First-principles data

Within mTASK, a (110) film of HfTi2Se (about 10 Å thick (on the ordered crystal's own axes), with Mo for the outermost Ti) is found to have a density of states within about 0.2 eV of the Fermi energy of 0.547 states/eV per atom.
Pt substituting for Rh (next to 8 Al and 6 Ni) in RhNiAl2 (P4/mmm) (8.33% Pt) was studied in HSE06 (remark: doubtful: it relaxed to a cell whose proportions differ from the given one's by over 8%), where its density of states within about 0.4 eV of the Fermi energy equals 0.284 states/eV per atom.
Within r2SCAN+SOC, the (010) surface of NbSn (Cmcm) (10.2 Å film) is found to have a computed band gap of 0.00 eV.
The (110) facet of AgCu<sub>3</sub> (#123) (film thickness 3.8 Å) was studied in HSE12 (remark: doubtful), where its density of states within about 0.2 eV of the Fermi energy equals 0.190 states/eV per atom.
Within HSE06, the (11-20) facet of AgCuF<sub>6</sub> (#148) (film thickness 7.9 Å) is found to have a net spin moment of 0.00 Bohr magnetons per atom.
A neutral O vacancy (site 3 of 8) in NbTi3O8 (Cm) (36-atom cell) was studied in r2SCAN+D3(BJ)-ATM, where its density of states within about 0.4 eV of the Fermi energy equals 0.464 states/eV per atom.
A 2D sheet of TiGeTe<sub>4</sub> was studied in HSEsol+SOC, where its computed largest energy gap near the Fermi level equals 0.981 eV and its computed E<sub>LUMO</sub> − E<sub>HOMO</sub> equals 0.981 eV.
An As-on-Se substitution (site 4 of 5) in Mo<sub>3</sub>VS<sub>3</sub>Se<sub>5</sub> (#156) (1 of 15 replaced) was studied in rVV10, where its density of states within about 0.4 eV of the Fermi energy equals 0.344 states/eV per atom, its spin polarization near the Fermi level equals -16.62 %, its total magnetic moment per cell equals 2.372 Bohr magnetons and its max. atomic spin moment m<sub>s</sub> equals 0.753 Bohr magnetons.
An As-on-N substitution (site 8 of 8) in YScN<sub>2</sub> (#160) (1 of 24 replaced) was studied in r2SCAN+D3(BJ)-ATM, where its computed largest energy gap near the Fermi level equals 0.243 eV and its computed E<sub>LUMO</sub> − E<sub>HOMO</sub> equals 0.243 eV.
Within MS-PBEl, a Br-on-Te substitution (site 2 of 2) in RhPd<sub>3</sub>Te<sub>6</sub> (#146) (1 of 18 replaced) is found to have a density of states within about 0.4 eV of the Fermi energy of 0.503 states/eV per atom.
Within WC, a Sn-on-Al substitution (9-fold site) in PdAl<sub>3</sub> (#62) (1 of 24 replaced) is found to have a density of states within about 0.4 eV of the Fermi energy of 0.263 states/eV per atom.
Within LDA, the (101) facet of U<sub>2</sub>SbN<sub>2</sub> (#139) (film thickness 10.9 Å) is found to have a net spin moment of 0.60 Bohr magnetons per atom.
Co<sub>3</sub>PtPd<sub>2</sub> (#12) was studied in r2SCAN, where its shortest nearest-neighbor distance equals 2.542 Å.
Within HSE06, the (110) facet of YTaO<sub>4</sub> (#109) (film thickness 12.2 Å) is found to have an electron affinity of 2.95 eV.
Within SG4, a neutral Ti-on-Rh antisite defect in TiRhCu<sub>4</sub> (#216) (supercell size: 24 atoms, reference: pure elements) is found to have an E<sub>f</sub> of 0.74 eV.
Within SevenNet-0 (machine-learned potential), a neutral Cu vacancy (next to 8 Cu and 4 Pd) in Pd4Cu5 (Immm) (27-atom cell, Cu-rich) is found to have an E<sub>f</sub> of 0.85 eV.
Within r2SCAN+rVV10, a Sn-on-As substitution in NaNiAsO<sub>4</sub> (#148) (1 of 6 replaced) is found to have a computed E<sub>LUMO</sub> − E<sub>HOMO</sub> of 0.266 eV.
Within r2SCAN, a neutral Sr vacancy (16-fold site) in Li<sub>4</sub>Sr<sub>3</sub>Si<sub>2</sub>N<sub>6</sub> (#12) (45-atom simulation cell) (remark: doubtful: the moment doesn't fit the electron count, so bands are partly filled on this k-mesh) is found to have a total magnetic moment per cell of 1.786 Bohr magnetons and a max. atomic spin moment m<sub>s</sub> of 0.178 Bohr magnetons.
MgScGaSe4 (P222) was studied in HSE06, where its Θ<sub>D</sub> (elastic) equals 198.8 K.
Within PBEsol+DMFT, the (110) facet of ScRu<sub>2</sub>Bi (#225) (film thickness 6.8 Å) is found to have a largest lasting magnetic moment of any d shell in the paramagnetic regime of 0.153 Bohr magnetons, a largest instantaneous d-electron local moment of 1.458 Bohr magnetons and a quasiparticle mass renormalization of 1.169.
The (100) facet of In<sub>6</sub>P<sub>5</sub>As (#5) (film thickness 6.3 Å) was studied in SevenNet-l3i5 (machine-learned potential), where its surface energy σ equals 0.59 J m⁻².
Within PET-OMat-S (machine-learned potential), Ta<sub>5</sub>Mn<sub>4</sub>Fe (#123) is found to have a volume of 14.3 Å3/atom.
A neutral Hf-on-Ti antisite defect (site 2 of 2) in HfTi<sub>2</sub>GeO<sub>8</sub> (#6) (supercell size: 24 atoms, reference: pure elements) was studied in LDA (remark: doubtful: it includes the strain energy of another functional's geometry), where its E<sub>f</sub> equals -0.84 eV.
Within PBEsol, Ag4TeSe5 (I4/m) is found to have a spectral reflectance at 589 nm of 63.38 %, a refractive index at 589 nm of 2.522, an extinction coefficient k at 589 nm of 3.892, a refractive index at 193 nm of 1.091 and an extinction coefficient k at 193 nm of 1.606.
The (11-20) facet of Li<sub>2</sub>YO<sub>6</sub>I (#148) (film thickness 10.3 Å) was studied in SevenNet-l3i5 (machine-learned potential), where its surface energy σ equals 1.15 J m⁻².
The (100) facet of SrIr<sub>2</sub>In<sub>2</sub> (#129) (film thickness 9.0 Å) was studied in HSEsol (remark: doubtful: it includes the strain energy of another functional's geometry), where its surface energy σ equals 1.07 J m⁻².
A Re-on-Ge substitution in pyrochlore In<sub>2</sub>Ge<sub>2</sub>O<sub>7</sub> (1 of 8 replaced) was studied in HSE06, where its computed E<sub>LUMO</sub> − E<sub>HOMO</sub> equals 1.194 eV and its total magnetic moment per cell equals 3 Bohr magnetons.
The (100) surface of InAlAsSb (Pmmn) (12.5 Å film) was studied in LDA, where its computed band gap equals 0.00 eV.
The (11-20) facet of TaSn<sub>2</sub> (#180) (film thickness 3.6 Å) was studied in HSE06, where its computed band gap equals 0.00 eV.
ordered Rb<sub>0.5</sub>Na<sub>0.5</sub>PbAs (#8) was studied in PBEsol, where its lattice parameter along the a axis equals 7.359 Å, its unit-cell parameter b equals 4.263 Å, its cell length c equals 11.96 Å, its ρ<sub>calc</sub> equals 5.954 g/cm³, its ⟨d<sub>NN</sub>⟩ equals 2.924 Å and its mean interatomic distance between arsenic and its 3 nearest neighbouring atoms equals 2.814 Å.
Within r2SCAN, the (100) facet of V<sub>5</sub>GaAl<sub>2</sub> (#139) (film thickness 5.5 Å) is found to have a ⟨d<sub>NN</sub>⟩ of 2.554 Å, a film thickness t from the outermost nuclear positions of 3.909 Å and a shortest nearest-neighbor distance of 2.468 Å.
The (100) surface of Pb4SnS5 (I4/m) (9.3 Å film) was studied in HSE06 (remark: doubtful: the cells may differ in a second way, such as a distortion that only some of them made, so their differences needn't come from the stated change), where its computed band gap equals 1.60 eV. When bulk Pb0.8Sn0.2S (alloy, Pnma) is measured, the band gap is 1.22 eV (295 K, diffuse reflectance).